First-principles data

InLa2Ge2 [P4/mbm, #127] | r2SCAN+rVV10 | average volume per atom: 26.1 Å^3/atom
ZrBr [R-3m] | optB86b-vdW | average volume per atom: 24.9 Å^3/atom; vs experiment: volume = 24.86 Å³/atom (diffraction)
BiCuMnO6 [P312] | DFT-r2SCAN | average volume per atom: 10.7 Å^3/atom
SnInIr [F-43m, #216] | DFT-r2SCAN | average volume per atom: 21.3 Å^3/atom
SnTi7Pb2O20 [P2/c, #13] | r2SCAN+rVV10 | average volume per atom: 10.9 Å^3/atom
Al2Pb2O5 [C2, #5] | DFT-HSE06 | average volume per atom: 16.7 Å^3/atom
CdIBr [P-3m1, #164] | r2SCAN+rVV10 | average volume per atom: 32.2 Å^3/atom
Ni8Co15B6 [Fm-3m, #225] | DFT-r2SCAN | average volume per atom: 9.6 Å^3/atom
Ni2Mg5Si4 [C2/m, #12] | DFT-r2SCAN | average volume per atom: 16.4 Å^3/atom
Ti2NdKO6 [P4/mmm, #123] | DFT-r2SCAN | average volume per atom: 15.2 Å^3/atom
zinc(II) sulfate [Cmcm, #63] | r2SCAN+rVV10 | average volume per atom: 10.9 Å^3/atom; vs experiment: ZnSO4 (Pnma): volume = 11.48 Å³/atom (diffraction)
SrAuI [R-3m] | vdW-DF-cx | average volume per atom: 34.9 Å^3/atom
Ir3ThSi2 [P6/mmm, #191] | r2SCAN+rVV10 | average volume per atom: 16.5 Å^3/atom
BiBaCsF6 [Cmcm, #63] | DFT-r2SCAN | average volume per atom: 19.2 Å^3/atom
CdSrSiS4 [Ama2, #40] | DFT-r2SCAN | average volume per atom: 24.2 Å^3/atom
IrHoSi [Pnma, #62] | DFT-r2SCAN | average volume per atom: 17.6 Å^3/atom; vs experiment: volume = 17.55 Å³/atom (diffraction)
fluorite-type PtSn2 [Fm-3m] | r2SCAN+rVV10 | average volume per atom: 22.4 Å^3/atom; vs experiment: volume = 22.25 Å³/atom (diffraction)
YRh4In4 [R-3m] | DFT-r2SCAN | average volume per atom: 18.7 Å^3/atom
NaTl3OBr2 [Imm2] | rev-vdW-DF2 | average volume per atom: 30.6 Å^3/atom
Nb2NiCuSe6 [R3m, #160] | r2SCAN+rVV10 | average volume per atom: 19.6 Å^3/atom
beta-lutetium disilicate | DFT-r2SCAN | average volume per atom: 12.5 Å^3/atom; vs experiment: volume = 12.51 Å³/atom (293 K, diffraction)
InPd6Po [P4/mmm, #123] | DFT-r2SCAN | average volume per atom: 16.8 Å^3/atom
Ir2RhNdB2 [Cmmm, #65] | DFT-r2SCAN | average volume per atom: 13.6 Å^3/atom
ReTeSe [F-43m, #216] | r2SCAN+rVV10 | average volume per atom: 22.3 Å^3/atom
LiCdPO4 [I-4] | r2SCAN+rVV10 | average volume per atom: 12.6 Å^3/atom; vs experiment: LiCdPO4 (Pna21): volume = 11.54 Å³/atom (diffraction)
CsLaS2 [R-3m] | r2SCAN+rVV10 | average volume per atom: 32.3 Å^3/atom
YZr3N5 [Cm] | DFT-r2SCAN | average volume per atom: 13.9 Å^3/atom
BaSeS [P4/mmm, #123] | r2SCAN+rVV10 | average volume per atom: 30.3 Å^3/atom
Ni3Al2Si [Cmcm] | DFT-r2SCAN | average volume per atom: 11.3 Å^3/atom
EuCa2Na2 [P-3m1, #164] | r2SCAN+rVV10 | average volume per atom: 41.0 Å^3/atom
Ga4Pd3 [R-3m, #166] | DFT-r2SCAN | average volume per atom: 15.8 Å^3/atom
Tl2AlSe2Br [I-4m2] | r2SCAN+rVV10 | average volume per atom: 27.3 Å^3/atom